Ag4Zr4Si5Ge3 (space group I-42m) by PET-OMAD-S (machine-learned potential) → G_VRH 68.26 GPa, VRH Young's modulus 172.1 GPa, highest Gamma-point phonon wavenumber of the calculated cell 333.9 cm^-1, energy of mixing ΔE_mix (reference states: ZrAgGe2 and ZrAgSi2, both in space group P4/nmm) 9.053 meV per atom, Poisson's ratio (Hill) 0.261, polycrystalline longitudinal elastic wave velocity v_l 5.455 km s⁻¹
WTi2Si2 (space group P4/mbm) by PET-MAD-S 1.6 (machine-learned potential) → G_VRH 117.4 GPa, VRH Young's modulus 286.8 GPa, c11 361.1 GPa, c12 135.7 GPa, c13 84.74 GPa, c33 251.8 GPa
TiZrHfS3Se3 (space group R3) by PET-OMat-S+D3(BJ) (machine-learned potential) → G_VRH 27.67 GPa, VRH Young's modulus 67.70 GPa, c11 120.9 GPa, c12 28.12 GPa, c13 13.67 GPa, c33 50.78 GPa
Pt2ScLaGe2 (space group P-3m1) by PET-OMAD-S (machine-learned potential) → G_VRH 48.55 GPa, VRH Young's modulus 128.0 GPa, c11 225.2 GPa, c12 109.2 GPa, c13 69.71 GPa, c33 147.5 GPa
Bi3AsSe3 (space group P2_1/m) by MACE-MPA-0+D3(BJ) (machine-learned potential) → G_VRH 16.96 GPa, VRH Young's modulus 44.64 GPa, Poisson's ratio (Hill) 0.316, polycrystalline longitudinal elastic wave velocity v_l 2.871 km s⁻¹, isotropic aggregate V_S 1.488 km s⁻¹, elastic-constant Debye temperature T_D 161.2 K
RuCr4 (space group I4/m) by MACE-MPA-0 (machine-learned potential) → G_VRH 104.4 GPa, VRH Young's modulus 268.2 GPa, c11 344.9 GPa, c12 144.5 GPa, c13 132.6 GPa, c33 363.8 GPa
GaRh2Sc4 (space group R-3m) by PET-MAD-S 1.6 (machine-learned potential) → G_VRH 40.16 GPa, VRH Young's modulus 106.2 GPa, c11 154.0 GPa, c12 78.92 GPa, c13 70.92 GPa, c33 144.7 GPa
Sr4Pt2Cd6Al7Ga (space group I-42m) by PET-MAD-S 1.6 (machine-learned potential) → G_VRH 23.31 GPa, VRH Young's modulus 61.71 GPa, highest Gamma-point phonon wavenumber of the calculated cell 314.7 cm^-1, energy of mixing ΔE_mix (reference states: Sr2PtCd3Ga4 and Sr2PtCd3Al4, both in space group P-4m2) -1.070 meV per atom, Poisson's ratio (Hill) 0.324, polycrystalline longitudinal elastic wave velocity v_l 3.835 km s⁻¹
Zn6Hg2S6TeSe (space group Pm) by Stillinger-Weber (force field) → G_VRH 27.24 GPa, VRH Young's modulus 73.77 GPa, highest Gamma-point phonon wavenumber of the calculated cell 453.2 cm^-1, energy of mixing ΔE_mix (reference states: HgZn3S3Te and HgZn3S3Se, both in space group R3m) 5.766 meV per atom, Poisson's ratio (Hill) 0.354, polycrystalline longitudinal elastic wave velocity v_l 4.665 km s⁻¹
Mo5Se9Te (space group Cm) by MACE-MPA-0+D3(BJ) (machine-learned potential) → G_VRH 30.94 GPa, VRH Young's modulus 77.95 GPa, Poisson's ratio (Hill) 0.260
Ta2PtAl3 (space group P63/mmc) by PET-OMat-S (machine-learned potential) → G_VRH 100.1 GPa, VRH Young's modulus 251.9 GPa, c11 300.7 GPa, c12 87.87 GPa, c13 116.2 GPa, c33 325.3 GPa
CaF2 (space group P42/mnm) by PBE0 → G_VRH 25.04 GPa, VRH Young's modulus 66.85 GPa, c11 76.62 GPa, c12 63.95 GPa, c13 49.62 GPa, c33 138.8 GPa [experimental value: CaF2 (Fm-3m): shear modulus = 42.7 GPa (298 K, ultrasonic pulse superposition); CaF2 (phase not stated): Young's modulus = 112.6 GPa (polycrystal, 195 K, Hill average computed from single-crystal elastic constants)]
TiHfCd2O6 (space group R3) by MACE-MPA-0 (machine-learned potential) → G_VRH 40.84 GPa, VRH Young's modulus 111.3 GPa, highest Gamma-point phonon wavenumber of the calculated cell 634.6 cm^-1, Poisson's ratio (Hill) 0.363, polycrystalline longitudinal elastic wave velocity v_l 5.197 km s⁻¹, isotropic aggregate V_S 2.409 km s⁻¹
Ca6AlFeO2 (space group Fm-3m) by PET-OMat-S (machine-learned potential) → G_VRH 33.83 GPa, VRH Young's modulus 81.46 GPa, highest Gamma-point phonon wavenumber of the calculated cell 330.3 cm^-1, energy of mixing ΔE_mix (reference states: Ca3AlO and Ca3FeO, both in space group Pm-3m) 5.746 meV per atom, Poisson's ratio (Hill) 0.204, polycrystalline longitudinal elastic wave velocity v_l 5.945 km s⁻¹
Ni3Pd (space group R-3m) by MEAM (force field) → G_VRH 75.99 GPa, VRH Young's modulus 200.8 GPa, c11 316.2 GPa, c12 139.6 GPa, c13 114.1 GPa, c33 317.7 GPa
La4O (space group Pm-3m) by SevenNet-l3i5 (machine-learned potential) → G_VRH 11.50 GPa, VRH Young's modulus 32.12 GPa, c11 70.73 GPa, c12 42.00 GPa, c44 9.91 GPa, Poisson's ratio (Hill) 0.396